Simulation summary

At the r2SCAN meta-GGA level, Nb4GePN2 (P-6m2) shows a crystal density of 7.571 g/cm^3, an avg. NN distance r_NN of 2.302 angstrom, an a of 3.290 angstrom, a unit-cell edge length c of 11.78 angstrom and a mean bond length between the Nb site and its 3 nearest neighbours of 2.197 angstrom.
At the r2SCAN meta-GGA level, wurtzite cadmium(II) sulfide (P6_3mc) shows a minimum optical phonon frequency ω_min at the Γ point (imaginary modes negative) of 42.30 cm-1, a one-third of the trace of the high-frequency dielectric tensor of 5.401 and a directionally averaged long-wavelength refractive index of 2.324. Experimentally, CdS (P63mc) has an electronic permittivity of 5.4 (wurtzite) and a refractive index of 2.506 (greenockite, at 589 nm).
At the r2SCAN meta-GGA level, alpha-Ti (P63/mmc) (+1% uniaxial strain along [11-20]) shows a unit-cell edge length c of 4.624 angstrom, a crystal density of 4.576 g/cm^3, an avg. NN distance r_NN of 2.867 angstrom, a smallest first-neighbour distance of titanium of 2.867 angstrom, a maximum distance from Ti to its first-shell neighbors of 2.965 angstrom and an average lateral strain of -0.289 %. When unstrained Ti (P63/mmc) is measured, the density is 4.5 g/cm³ (wire). When unstrained Ti (hcp, P63/mmc) is measured, a = 2.95, c = 4.71 Å.
According to GGA-PBEsol, Zn2BeS3 (Imm2) (pressure: 9 GPa) has a volume per atom of 15.9 Å3/atom.
According to HSE06 hybrid DFT, stannite Cu2ZnGeSe4 (I-42m) has a volume per atom of 22.1 Å3/atom. Measurements on Cu2ZnGeSe4 (I-42m) find a volume of 21.73 Å³/atom (diffraction).
According to GGA-PBEsol, ordered Sn2ZnS1.5Se1.5 (P3m1) (lattice parameters set to Hg4Zn2S3Se3 values) (remark: without LO-TO splitting) has a maximum zone-center phonon frequency (no LO-TO splitting) of 308 cm-1.
At the r2SCAN meta-GGA level, ordered AgInSe0.5S1.5 (C2) (biaxially strained by +1.5% in the (001) plane, cell otherwise fixed) (remark: without LO-TO splitting) shows a maximum zone-center phonon frequency (no LO-TO splitting) of 305 cm-1.
At the r2SCAN meta-GGA level, CuAu6 (P4/mmm) shows a N(E) within ~0.2 eV of E_F of 0.256 states/eV per atom.
According to GGA-PBEsol, TiLa2CaO6 (C2/m) (remark: without LO-TO splitting) has a maximum zone-center phonon frequency (no LO-TO splitting) of 686 cm-1.
At the GGA-PBEsol level, ordered CdSe0.6Te0.4 (Immm) shows a ΔE_f of -0.37 eV atom⁻¹.
At the r2SCAN meta-GGA level, PbCdAg2S2Se2 (Fmm2) shows a volume per atom of 27.0 Å3/atom.
According to r2SCAN meta-GGA, HgCu2GeSe2Te2 (Fmm2) has a N(E) within ~0.2 eV of E_F of 0.072 states/eV per atom.